Computed values

SrCu2O3 (Cmmm, orthorhombic), +3% uniaxial strain along [001] / DFT (LDA) / density of states within about 0.2 eV of the Fermi energy 0.305 states/eV per atom
ordered InP0.2As0.8 (Imm2, orthorhombic), +2.25% biaxial strain in the (100) plane, other dimensions held / DFT-r2SCAN / ⟨dNN⟩ 2.647 angstrom / shortest P nearest-neighbour distance 2.612 angstrom / maximum first-shell bond length around phosphorus 2.616 angstrom
Sc4ZrCd5 (P4/mmm), on the lattice of Sc4ZrZn5 / HSE12s / computed energy gap 0.00 eV
C5H8Te3 (C2/c, monoclinic) / HSE06+D3 / computed energy gap 1.62 eV
UBi (Fm-3m) / DFT (LDA) / volume per atom 29.6 A^3/atom; vs observed: volume 32.22 Å³/atom (diffraction)
Ta3Cr3C2N4 (P3m1, trigonal) / TPSS (remark: doubtful: it includes the strain energy of another functional's geometry) / enthalpy of formation -0.51 eV per atom
WMo2S2Se4 (Cm, monoclinic), -1.2% biaxial strain in the (001) plane / MS-B86bl / computed direct band gap 1.535 eV
ordered SrHg1.5Zn0.5Ga2 (P-4m2, tetragonal) / DFT-r2SCAN (remark: without LO-TO splitting) / top zone-centre optical mode 185 1/cm
MgZrCd (P4/nmm, tetragonal) / rSCAN / volume per atom 21.6 A^3/atom
Ni5Sn (Cmmm, orthorhombic), +1% biaxial strain in the (001) plane / PET-OMat-S (machine-learned potential) / total energy per atom referenced to zero strain 1.438 meV atom⁻¹ / mean in-plane stress σ∥ (positive = tensile) 1.856 GPa
Zr3Pd3Al2Ga (Amm2, orthorhombic), Amm2 order with 33% unlike pairs / DFT (LDA) / density of states within about 0.4 eV of the Fermi energy 0.524 states/eV per atom
L12-ordered CoPt3 / MACE-MPA-0 (machine-learned potential) / volume per atom 14.7 A^3/atom; vs observed: volume 14.06 Å³/atom (diffraction)
TaCo3 (Pmmn, orthorhombic) / HISS / volume per atom 13.3 A^3/atom; vs observed: TaCo3 (Pm-3m): volume 12.36 Å³/atom (diffraction)
SnCdTeSe (P4/mmm) / DFT-r2SCAN / volume per atom 27.7 A^3/atom
ZrSn2S4Se2 (Cm, monoclinic) / DFT (LDA) (remark: doubtful: it includes the strain energy of another functional's geometry) / enthalpy of formation -0.77 eV per atom
Zr4Ag3Au5 (I4mm, tetragonal) / DFT-PBEsol / enthalpy of formation -0.32 eV per atom
Nb2TaMo6 (C2/m, monoclinic) / DFT-r2SCAN / density of states within about 0.2 eV of the Fermi energy 0.477 states/eV per atom
Rh3Co5 (I-4m2, tetragonal), on the lattice of Rh3Ir5 / DFT-PBEsol / density of states within about 0.2 eV of the Fermi energy 1.550 states/eV per atom / spin polarisation in the vicinity of the Fermi level -48.54 % / largest local spin magnetic moment μ_spin 2.006 μ_B
B7N2P2As3 (Cm, monoclinic) / RS-DDH / computed energy gap 1.33 eV
NbIr (P4/mmm), -2% uniaxial strain along [001] / SCAN / density of states within about 0.2 eV of the Fermi energy 0.751 states/eV per atom / average electron speed at the Fermi level 6.409 10⁵ m/s
La2PbI2 (R-3m, rhombohedral), -1% biaxial strain in the (001) plane / r²SCAN+D3(BJ) / lowest photon energy hν with α ≥ 10 μm⁻¹ 0.704 eV / reflectivity R(λ = 589 nm) 24.54 % / optical constant n at 589 nm 2.610 / optical extinction coefficient at a wavelength of 589 nm 0.896 / optical constant n at 193 nm 1.546 / optical extinction coefficient at a wavelength of 193 nm 1.793
D022 VPt3 / DFT-HSE06 / enthalpy of formation -0.62 eV per atom; vs observed: formation enthalpy -110 kJ/mol (direct synthesis calorimetry at 1473 K)
Ag2HgSnS3Se (Cm, monoclinic) / DFT-HSE06 / computed energy gap 0.75 eV
Co3Ni4 (C2/m) / DFT-PBEsol / density of states within about 0.2 eV of the Fermi energy 1.088 states/eV per atom / spin polarisation in the vicinity of the Fermi level -72.23 % / largest local spin magnetic moment μ_spin 1.659 μ_B